DFT results

crystal, symmetry, system, functional, remark, result, observed
Cu4As, I4/m, -1.2% uniaxial strain along [110], PET-OMAD-S (machine-learned potential), without LO-TO splitting, highest Γ-point phonon frequency 199 1/cm, -
AgLiMg₂, Fm-3m, -, MACE-MPA-0 (machine-learned potential), -, enthalpy of formation -0.21 eV/atom, -
Sn₃TaSe₈, P2/m, -, r2SCAN+D3(BJ), -, minimum optical phonon frequency ω_min at the Γ point (imaginary modes negative) 13.94 1/cm, -
quaternary Heusler CoFeVSi, -, -, DFT-PBEsol, without LO-TO splitting, highest Γ-point phonon frequency 345 1/cm, -
1T-hafnium ditelluride, P-3m1, pressure: 0.5 GPa, rSCAN, -, DOS near EF (about ±0.2 eV) 0.179 states/eV per atom; average vF 3.806 10⁵ m/s, -
LiNa₂As, P6₃/mmc, -, DFT-PBEsol, -, θD from elastic constants 341.3 K, -
PbAgCs₂F₆, Fm-3m, -, DFT (r2SCAN), -, DOS near EF (about ±0.2 eV) 0.154 states/eV per atom, -
W₂InScN₆, Pm, "biaxial ε∥ = -1%, (100) plane", DFT-PBEsol, -, energy difference ΔE with respect to the unstrained lattice 1.838 meV atom⁻¹; avg. in-plane stress (+ = tension) -2.074 GPa, -
CdZnLi₂Rb₂Se₄, C222, -, r2SCAN+D3(BJ)-ATM, -, volume 25.1 A^3/atom, -
Cu₂BeGeSe₄, I-42m, -, PET-OMat-S (machine-learned potential), -, G_VRH 31.15 GPa; Hill-averaged Young's modulus 80.31 GPa; single-crystal elastic constant C11 88.49 GPa; single-crystal elastic constant C12 50.05 GPa; single-crystal elastic constant C13 49.79 GPa; single-crystal elastic constant C33 95.60 GPa, -
LiScPtSn, F-43m, -, MACE-MPA-0 (machine-learned potential), -, G_VRH 46.74 GPa; Hill-averaged Young's modulus 123.1 GPa; single-crystal elastic constant C11 140.9 GPa; single-crystal elastic constant C12 97.26 GPa; single-crystal elastic constant C44 77.40 GPa; Poisson's ratio (Voigt–Reuss–Hill average) 0.317, -
BeSiBiSb, Cc, -, PET-OMAD-S (machine-learned potential), -, enthalpy of formation 0.21 eV/atom, -
CuCeOSe, P4/nmm, -, DFT (r2SCAN), -, net magnetization 0.25 μB per atom, -
MgCa₂O₃, Immm, pressure: 1.5 GPa, r2SCAN+D4, -, static dielectric constant ε0 54.3, -
layered perovskite TiLaNaO₄, -, -, DFT (r2SCAN), -, lattice parameter a 3.756 Å; unit cell dimension c 13.12 Å; theoretical density 4.911 g/cm^3; mean nearest-neighbour (NN) spacing 2.055 Å, a = 3.8 Å
GaY, Cmcm, -, DFT (LDA), -, DOS near EF (about ±0.2 eV) 0.868 states/eV per atom; average vF 2.876 10⁵ m/s, -
Mg2PbS3, P-3m1, -, TASK, -, calculated min. direct gap 3.450 eV, -
Mo₂InCsO₈, P-3m1, -, hybrid DFT (HSE06), -, enthalpy of formation -1.99 eV/atom, -
AlIn₂P₂As, P-3m1, -, DFT (r2SCAN), -, theoretical density 5.484 g/cm^3; mean nearest-neighbour (NN) spacing 2.672 Å; lattice parameter a 3.801 Å; unit cell dimension c 9.523 Å; average As-site bond length (6 nearest neighbors) 2.819 Å, -
Cs₂SeI₄, I4/mmm, "biaxial ε∥ = +1.5%, (001) plane", DFT (r2SCAN), -, static dielectric constant ε0 6.7, -
Hf2In2N, R-3m, -, TM, -, enthalpy of formation -0.88 eV/atom, -
MnCa₂O₃, P-3m1, -, hybrid DFT (HSE06), -, enthalpy of formation -2.60 eV/atom, -
NbTa₅N₆, P-62m, -, PET-OMat-S (machine-learned potential), -, vt (polycrystal) 3.579 km/s; θD from elastic constants 537.6 K, -
antimony sulfobromide, C2/m, pressure: 8 GPa, HSE06+D3, -, largest S–ligand distance in the first coordination shell 2.552 Å; (V − V0)/V0 -20.75 %, -
Ga₃P₂Sb, I-4m2, "biaxial ε∥ = +1.6%, (001) plane", hybrid DFT (HSE06), -, calculated band gap 1.17 eV, "Ga3P2Sb (alloy, F-43m): band gap 1.7 eV (film, spectroscopic ellipsometry)"
AlPd₂Mg₂, Immm, +1.5% uniaxial deformation along [001], hybrid DFT (HSE06), without LO-TO splitting, highest Γ-point phonon frequency 375 1/cm, -
HgInF₃, Pm-3m, -, PET-MAD-S 1.6 (machine-learned potential), -, minimum optical phonon frequency ω_min at the Γ point (imaginary modes negative) -100.2 1/cm, -
RbMg4P2As, P4/mmm, +3.6% uniaxial strain along [100], PET-OMat-S+D3(BJ) (machine-learned potential), -, volume 24.5 A^3/atom, -
ordered In₀.₅Ga₀.₅Se, Pmn2₁, -, DFT (LDA), -, vt (polycrystal) 2.015 km/s; θD from elastic constants 235.1 K, -
InAuRb₂Br₄, P2/m, -, DFT (r2SCAN), -, hole effective mass (harmonic mean over directions) 1.203 m_e, -
Si₃Se₄, C2/m, -, DFT-PBEsol, -, minimum optical phonon frequency ω_min at the Γ point (imaginary modes negative) 88.72 1/cm, -
ilmenite FeTiO₃, -, -, hybrid DFT (HSE06), -, enthalpy of formation -2.57 eV/atom, "formation enthalpy -295.6 kcal/mol, or -2.564 eV/atom (ilmenite, 298 K)"